With r²SCAN+D4, we obtain for L21 MnRu2Si (remark: in its own antiferromagnetic order) a net magnetization of 0.00 μB per atom.
Calculations on NiWO4 (space group P2/c) with r²SCANh (remark: in its own antiferromagnetic order) yield a net magnetization of 0.00 μB per atom.
Experimentally, Fe4N (Pm-3m) has a saturation moment per atom of 1.8 μB (γ', 0 K). Calculations on gamma′-Fe4N with LAK yield a net magnetization of 2.24 μB per atom.
Experiment gives CoPt3 (Pm-3m) a saturation moment per atom of 0.7 μB. With revPBE+D3, we obtain for CoPt3 (space group Pm-3m) (remark: in its own antiferromagnetic order) a net magnetization of 0.00 μB per atom.
Calculations on CsCl-type RuZr with PBE+D3 yield a net magnetization of 0.00 μB per atom.
Calculations on pyrite-type RhSe2 with rev-vdW-DF2 yield a net magnetization of 0.00 μB per atom.
With RPBE, we obtain for LaNi12B6 (lanthanum nickel boride) (space group Cmc21) a net magnetization of 0.00 μB per atom.
Experiment gives Cu2MnIn (Fm-3m) a saturation moment per atom of 1 μB (moment per Mn). Calculations on Cu2MnIn (space group Fm-3m) with vdW-DF3-opt2 yield a net magnetization of 0.91 μB per atom.
Experimentally, IrBaO3 (9-layer polytype, C2/m) has a saturation moment per atom of 0.006 μB (5 K, magnetisation). With r²SCAN+D4, we obtain for cubic perovskite IrBaO3 (remark: in its own antiferromagnetic order) a net magnetization of 0.00 μB per atom.
Calculations on IrO2 (iridium oxide) (space group P42/mnm) with optB86b-vdW yield a net magnetization of 0.00 μB per atom.
With revPBE+D3, we obtain for honeycomb IrNa2O3 a net magnetization of 0.17 μB per atom.
With r²SCAN0, we obtain for the Sc-Sn compound Sc5Sn3 (space group P63/mcm) a net magnetization of 0.00 μB per atom.
Calculations on FeDyO3 orthoferrite with revPBE (remark: in its own antiferromagnetic order; 4f moments left out) yield a net magnetization of 0.00 μB per atom.
With DFT-PBEsol, we obtain for C15 V2Hf (space group Fd-3m) a net magnetization of 0.00 μB per atom.
With optB88-vdW, we obtain for 312 MAX phase Ti3GeC2 a net magnetization of 0.00 μB per atom.
Calculations on CuCrO2 (copper chromium oxide) (space group R-3m) with revPBE+D3 (remark: in its own antiferromagnetic order) yield a net magnetization of 0.00 μB per atom.